Calculations on PtTi₃N in Pm3̄m, #221 with GGA-PBEsol yield a density of states within about 0.2 eV of the Fermi level of 0.740 states/eV per atom, a shear modulus (Hill average) of 101.0 GPa, a Young's modulus (Hill average) of 262.8 GPa, an elastic constant C11 of 410.4 GPa, an elastic constant C12 of 123.8 GPa and an elastic constant C44 of 79.73 GPa.
Calculations on Fe₂Y₂CSi₂ in C2/m, #12 with DFT-LDA yield a density of states within about 0.2 eV of the Fermi level of 0.465 states/eV per atom.
With HSE, we obtain for Zn₂PdNiAs₂ in P4̄m2, #115 (+0.75% uniaxial strain along [100]) a density of states within about 0.2 eV of the Fermi level of 0.212 states/eV per atom, an energy relative to the unstrained cell of 0.220 meV/atom and a uniaxial stress, positive in tension of 0.651 GPa.
Calculations on YZrFeAl3 in R3m with GGA-PBEsol yield a density of states within about 0.2 eV of the Fermi level of 1.000 states/eV per atom, a spin polarisation near the Fermi level of -11.16 %, a shear modulus (Hill average) of 64.39 GPa, a Young's modulus (Hill average) of 159.6 GPa, an elastic constant C11 of 186.7 GPa and an elastic constant C12 of 59.09 GPa.
With HSE, we obtain for ScBaSi in P4/nmm, #129 a density of states within about 0.2 eV of the Fermi level of 0.779 states/eV per atom.
With r²SCAN+rVV10, we obtain for Heusler AlCo₂Ta (-2.25% biaxial strain in the (001) plane) a density of states within about 0.2 eV of the Fermi level of 0.204 states/eV per atom, a mean Fermi velocity of 4.741 10⁵ m/s, a spin polarisation near the Fermi level of 100 %, a largest spin moment on one atom of 1.143 μB, an energy relative to the unstrained cell of 14.44 meV/atom and a mean in-plane stress, positive in tension of -8.029 GPa. Measurements on unstrained AlCo2Ta (Fm-3m) find an ordered moment of 0.75 μB (for Co).
Calculations on GaCoFeV in F4̄3m, #216 (-1.6% biaxial strain in the (001) plane) with PBEsol+SOC yield a density of states within about 0.2 eV of the Fermi level of 0.818 states/eV per atom, a largest spin moment on one atom of 0.528 μB and a largest orbital moment on one atom, in size of 0.002 μB.
With DFT-LDA, we obtain for Fe6Ga2C in P4/mmm a density of states within about 0.2 eV of the Fermi level of 0.844 states/eV per atom, a spin polarisation near the Fermi level of -66.44 % and a largest spin moment on one atom of 2.212 μB.
With r²SCAN, we obtain for CuRhMo in Imm2, #44 a density of states within about 0.2 eV of the Fermi level of 0.616 states/eV per atom, a mean Fermi velocity of 4.683 10⁵ m/s, a Drude plasma energy (mean over directions) of 5.520 eV and a resistivity times mean free path, ρλ (mean over directions) of 8.919 10⁻¹⁶ Ω m².
Calculations on PdPtTa₂ in Cmmm, #65 with r²SCAN yield a density of states within about 0.2 eV of the Fermi level of 0.612 states/eV per atom, a mean Fermi velocity of 5.644 10⁵ m/s, a Drude plasma energy (mean over directions) of 6.235 eV and a resistivity times mean free path, ρλ (mean over directions) of 8.276 10⁻¹⁶ Ω m².
With DFT-LDA, we obtain for PdCeP in P6₃/mmc, #194 a density of states within about 0.2 eV of the Fermi level of 2.772 states/eV per atom, a spin polarisation near the Fermi level of 64.25 % and a largest spin moment on one atom of 0.658 μB.
Calculations on Zn₂RhSc₃ in P4/mmm, #123 with vdW-DF3-opt1 yield a density of states within about 0.2 eV of the Fermi level of 0.757 states/eV per atom.
Calculations on Zn₅Ti in Cmmm, #65 (on the lattice of HfZn5) with DFT-LDA yield a density of states within about 0.2 eV of the Fermi level of 0.486 states/eV per atom.
With DFT-LDA, we obtain for CoCu₂Ba₂O₂S₂ in I4/mmm, #139 (at 6 GPa) a density of states within about 0.2 eV of the Fermi level of 0.399 states/eV per atom, a spin polarisation near the Fermi level of -50.65 % and a largest spin moment on one atom of 1.456 μB. Measurements on CoCu2Ba2O2S2 (I4/mmm) at ambient pressure find an ordered moment of 4.45 μB (for Co, powder neutron diffraction).
Calculations on Pt₂Ru in P3̄m1, #164 with r²SCAN-L yield a density of states within about 0.2 eV of the Fermi level of 1.357 states/eV per atom and a mean Fermi velocity of 3.861 10⁵ m/s.
With HSE, we obtain for Pt₂PdFe in P4/mmm, #123 a density of states within about 0.2 eV of the Fermi level of 0.421 states/eV per atom, a shear modulus (Hill average) of 92.57 GPa, a Young's modulus (Hill average) of 244.4 GPa, an elastic constant C11 of 315.5 GPa, an elastic constant C12 of 182.3 GPa and an elastic constant C13 of 183.7 GPa.